BTe in Fmm2
functional: HSE06+BSE
lowest direct exciton binding energy: 0.317 eV
refractive index at 589 nm including excitonic effects: 3.334

MnB$_4$ (manganese tetraboride) in Immm
functional: r²SCAN
cell volume per atom: 7 Å3/atom
measured: MnB4 (C2/m): volume 7.33 Å³/atom (diffraction)

calcium copper germanide (CaCu$_6$Ge$_2$) in P4/mmm
functional: HSE
remark: without LO-TO splitting
highest phonon wavenumber at q = 0 (without LO–TO splitting): 240 cm-1

In$_5$Ga$_3$P$_4$As$_4$ in Cm, +1% biaxial strain in the (010) plane
functional: B3LYP
calculated VBM–CBM gap: 1.1 eV

IrN2 in P21/c, +1% uniaxial strain along [010]
functional: GGA-PBEsol
cell volume per atom: 9 Å3/atom

Pt$_3$Hg$_5$ intermetallic in Cmmm
functional: r²SCAN+rVV10
remark: doubtful: it includes the strain energy of another functional's geometry
enthalpy of formation: 0.1 eV atom⁻¹

Al2TaC2 in C2/m, Immm order
functional: HSE
remark: doubtful: it includes the strain energy of another functional's geometry
total energy with respect to the C2/c-ordered phase: 40.71 meV per atom

Mg$_8$TiSi$_3$O$_{16}$ in Pm
functional: r²SCAN+rVV10
remark: doubtful: it includes the strain energy of another functional's geometry
enthalpy of formation: -3.2 eV atom⁻¹

PbTe (lead telluride) in P6$_3$/mmc, +1% uniaxial strain along [0001]
functional: WC
cell volume per atom: 34 Å3/atom
measured: unstrained PbTe (Fm-3m): volume 33.61 Å³/atom (298 K, diffraction)

copper iron gallium selenide (Cu$_2$FeGaSe$_4$) in I$\bar{4}$2m
functional: MACE-MPA-0 (machine-learned potential)
softest optical mode frequency at q = 0 (negative if unstable): 71.42 cm-1

In$_3$GaBP$_5$ in R3m
functional: PET-OMat-S (machine-learned potential)
cell volume per atom: 22 Å3/atom

MnP2 in P6/mmm
functional: r²SCAN
remark: not the ground state
magnetic moment per atom: 0.0 μB/atom

C$_{10}$H$_6$Se$_2$ in P$\bar{1}$, +2% biaxial strain in the (001) plane
functional: rVV10
energy difference ΔE with respect to the unstrained lattice: 0.693 meV per atom
average of the two in-plane principal stresses (tension taken as positive): 0.462 GPa

Fe$_5$Ir intermetallic in Cmmm, at 7.5 GPa
functional: r²SCAN-L
N(E) within ~0.2 eV of E$_F$: 0.746 states/eV per atom
spin polarization P close to the Fermi level: 25.78 %
largest local magnetic moment (spin contribution): 2.579 μ_B

Ga3B2As5 in Imm2
functional: B1WC
calculated smallest direct gap: 1.479 eV

niobium molybdenum chromium nitride (NbMo$_2$CrN$_4$) in P3m1, P3m1 order with 4% unlike pairs
functional: SevenNet-0 (machine-learned potential)
E − E(P3m1 order, 9% unlike pairs): -2.995 meV per atom

K2NiF4-type Ba$_2$ZrO$_4$, +3% shear strain between [001] and [100]
functional: HSE
remark: doubtful: two programs disagree under PBEsol
minimum first-shell coordination distance d$_{min}$ of Ba: 2.624 Å

lead hafnium niobium selenide (Pb$_2$HfNbSe$_6$) in P4/mmm
functional: revTPSS
enthalpy of formation: -0.5 eV atom⁻¹

Mn2HgC in R-3m, spins parallel
functional: PBEsol+SOC
magnetic moment per atom: 1.1 μB/atom

Pd$_4$LiAg$_2$ intermetallic in Immm
functional: GGA-PBEsol
enthalpy of formation: -0.1 eV atom⁻¹

NaBiS2 in I41/amd, -0.5% uniaxial strain along [110]
functional: r²SCAN
calculated smallest direct gap: 1.125 eV
measured: NaBiS2 (alloy, Fm-3m): band gap 1.4 eV (nanostructure, optical absorption)

HgTe (mercury telluride) in P6$_3$/mmc, at 0.5 GPa
functional: optB86b-vdW
remark: doubtful
mean carrier speed at the Fermi energy: 3.221 10⁵ m/s

MgPbZnSe3 in P63mc, at 6 GPa
functional: PET-OMat-S+D3(BJ) (machine-learned potential)
cell volume per atom: 25 Å3/atom

ZrCu$_4$Cd intermetallic in F$\bar{4}$3m
functional: HSE
bulk elastic modulus: 125 GPa